First-principles data

LAK gives tetragonal ordered GeSe0.5Te0.5 (P4/mmm, tetragonal) (at 1.5 GPa) a volume of 25.5 Å³/atom.

LDA gives α-quartz GeO2 (P3121) (+1.2% biaxial strain in the (0001) plane) a volume of 13.2 Å³/atom. Experiment gives unstrained GeO2 (P3121) a volume of 13.54 Å³/atom (298 K, diffraction).

WC gives delafossite AgRhO2 (R-3m) a volume of 12.7 Å³/atom.

PBEsol gives monoclinic As3SbSeTe5 (Cm, monoclinic) a volume of 27.4 Å³/atom.

Stillinger-Weber (force field) gives orthorhombic ordered Zn0.8Hg0.2Te (Imm2, orthorhombic) a volume of 29.4 Å³/atom.

PBE+D3 gives gray selenium (Se) (ε_biax = +1% in the (0001) plane) a volume of 26.4 Å³/atom. In the lab, unstrained Se (P3121) shows a volume of 27.26 Å³/atom (diffraction).

GFN1-xTB (tight binding) gives tetragonal ordered Si0.5Ge0.5 (I-4m2, tetragonal) a volume of 17.9 Å³/atom.

PBEsol gives orthorhombic Ge2Pt (Cmce, orthorhombic) a volume of 17.3 Å³/atom. Experimentally, Ge2Pt (Pnnm) has a volume of 17.39 Å³/atom (diffraction).